{"formula": "ZnPbO2", "sg": "P21/m", "case": "(010) surface plane, film 16.5 angstroms in thickness", "xc": "HSE06+D3(BJ)", "remark": "doubtful: the cells may differ in a second way, such as a distortion that only some of them made, so their differences needn't come from the stated change", "electron affinity [eV]": 2.79}
{"formula": "alpha-ZrSi", "sg": "Pnma", "case": "under -1.6% of biaxial strain in the (001) plane", "xc": "SCAN", "density of states within about 0.4 eV of the Fermi level [states/eV per atom]": 0.278}
{"formula": "Cr3Si-type AlNb3", "xc": "PBEsol", "volume [Å³ per atom]": 17.0}
{"formula": "NiSi", "case": "(001) slab, thickness ~11 Å, Al replacing the outermost Si atoms", "xc": "PBE", "density of states within about 0.2 eV of the Fermi level [states/eV per atom]": 0.361}
{"formula": "MnVB2", "sg": "Amm2", "xc": "MACE-MPA-0 (machine-learned potential)", "volume [Å³ per atom]": 8.6}
{"formula": "RuCoSi2", "sg": "P4/mmm", "case": "(110) surface, 6.1 Å film", "xc": "vdW-DF-cx", "remark": "doubtful: it includes the strain energy of another functional's geometry", "surface energy [J/m²]": 1.67}
{"formula": "PtNa2H6", "sg": "Fm-3m", "case": "(110) surface plane, film 10.2 angstroms in thickness", "xc": "TPSS", "ionization potential [eV]": 6.42}
{"formula": "Li3AlGa2S3Se3", "sg": "Cm", "case": "neutral Li vacancy (site 2 of 2), 36-atom cell, from the pure elements", "xc": "PET-OMat-S+D3(BJ) (machine-learned potential)", "formation energy [eV]": 2.50}
{"formula": "NiPd", "sg": "R-3m", "case": "(11-20) surface, 6.6 Å film", "xc": "LDA", "net magnetic moment [μB per atom]": 0.52}
{"formula": "InAl3O6", "sg": "Pc", "xc": "PBE", "remark": "doubtful", "hole mass (harmonic mean over directions) [m_e]": 2.540}
{"formula": "t-HfO2", "case": "(100) surface plane, film 19.5 angstroms in thickness", "experimental value": "bulk HfO2 (phase not stated): smallest direct gap 5.9 eV", "xc": "HSE06@PBE", "remark": "doubtful: the k-points may have missed a band edge, or a crossing of bands", "theoretical smallest direct gap [eV]": 5.447}
{"formula": "SrSi6N8", "sg": "Imm2", "experimental value": "a = 7.855, b = 9.26, c = 4.801 Å (single crystal, single-crystal X-ray diffraction, on the paper's own axes)", "xc": "PBEsol", "lattice constant a [Å]": 7.889, "lattice constant b [Å]": 9.300, "lattice constant c [Å]": 4.813}
{"formula": "HfSeS", "sg": "P3m1", "case": "sheet, 2 layers", "xc": "HSE06@PBE", "electron affinity [eV]": 4.69}
{"formula": "WTaAs2", "sg": "Pmm2", "case": "Nb_Ta, dopant: Nb, 12.5%", "xc": "r²SCAN", "lattice constant a [Å]": 3.379, "lattice constant b [Å]": 3.395, "lattice constant c [Å]": 5.852, "mean distance from the doped site to its 6 nearest neighbours [Å]": 2.599, "change in volume per atom [%]": 0.030}
{"formula": "Pb2W", "sg": "P6222", "case": "(0001) surface plane, film 7.6 angstroms in thickness", "xc": "PBE", "mean distance to the nearest neighbour [Å]": 2.919, "distance between the film's outermost nuclei [Å]": 5.611, "shortest distance between two atoms [Å]": 2.736}
{"formula": "TiNb5C3N3", "sg": "Cm", "xc": "r²SCAN", "formation energy [eV per atom]": -1.05}